Simulation summary

With PBE, we obtain for Li<sub>3</sub>LaPAs [P3m1] (remark: without LO-TO splitting) a maximum zone-center phonon frequency (no LO-TO splitting) of 423 cm-1.

Calculations on KScSiO4 [P63] with SevenNet-l3i5 (machine-learned potential) (remark: without LO-TO splitting) yield a maximum zone-center phonon frequency (no LO-TO splitting) of 995 cm-1.

Calculations on Pd<sub>12</sub>Sn<sub>3</sub>Sb [Pmm2] with PET-OMat-S (machine-learned potential) (remark: without LO-TO splitting) yield a maximum zone-center phonon frequency (no LO-TO splitting) of 191 cm-1.

With PBE, we obtain for hexagonal LiO (remark: without LO-TO splitting) a maximum zone-center phonon frequency (no LO-TO splitting) of 799 cm-1. When it is measured, the highest zone-centre phonon is 788 cm⁻¹ (powder, Raman).

With LAK, we obtain for MgSnN<sub>2</sub> [P3m1] (remark: without LO-TO splitting) a maximum zone-center phonon frequency (no LO-TO splitting) of 669 cm-1.

With PBE, we obtain for Cs4PCl [P-6m2] (remark: without LO-TO splitting) a maximum zone-center phonon frequency (no LO-TO splitting) of 131 cm-1.

Calculations on wurtzite CuI with GFN1-xTB (tight binding) (remark: without LO-TO splitting) yield a maximum zone-center phonon frequency (no LO-TO splitting) of 177 cm-1. When CuI (zinc blende (gamma), F-43m) is measured, the highest zone-centre phonon is 133.3 cm⁻¹ (single crystal, 10 K, first-order Raman scattering).

With PBEsol, we obtain for Au<sub>4</sub>PF [P-43m] (remark: without LO-TO splitting) a maximum zone-center phonon frequency (no LO-TO splitting) of 467 cm-1.

With LDA, we obtain for ScSbSeTe2 [R3m] (remark: without LO-TO splitting) a maximum zone-center phonon frequency (no LO-TO splitting) of 245 cm-1.

Calculations on Al<sub>8</sub>P<sub>5</sub>As<sub>3</sub> [Pm] with GFN1-xTB (tight binding) (remark: without LO-TO splitting) yield a maximum zone-center phonon frequency (no LO-TO splitting) of 414 cm-1.

Calculations on B2 TaMo with PBEsol (remark: without LO-TO splitting) yield a maximum zone-center phonon frequency (no LO-TO splitting) of 228 cm-1.

Calculations on Zn<sub>2</sub>SeTe [P3m1] (shear strain of +1.5% between the [1-100] and [0001] directions) with Stillinger-Weber (force field) (remark: without LO-TO splitting) yield a maximum zone-center phonon frequency (no LO-TO splitting) of 315 cm-1.

With PBEsol, we obtain for PbAs [P-6m2] (remark: without LO-TO splitting) a maximum zone-center phonon frequency (no LO-TO splitting) of 76 cm-1.

With CHGNet 0.3.0 (machine-learned potential), we obtain for rhombohedral Sb [R-3m] (remark: without LO-TO splitting) a maximum zone-center phonon frequency (no LO-TO splitting) of 54 cm-1. Experimentally, Sb (R-3m) has a highest zone-centre phonon of 149.8 cm⁻¹ (A7 (Sb-I), 300 K, Raman spectroscopy).

Calculations on AgInPCl [P3m1] (+4.5% biaxial strain in the (10-10) plane) with PBE (remark: without LO-TO splitting) yield a maximum zone-center phonon frequency (no LO-TO splitting) of 322 cm-1.

With PBEsol, we obtain for CoSbS [P2<sub>1</sub>3] ((001) in-plane biaxial strain of -0.8%) (remark: without LO-TO splitting) a maximum zone-center phonon frequency (no LO-TO splitting) of 357 cm-1.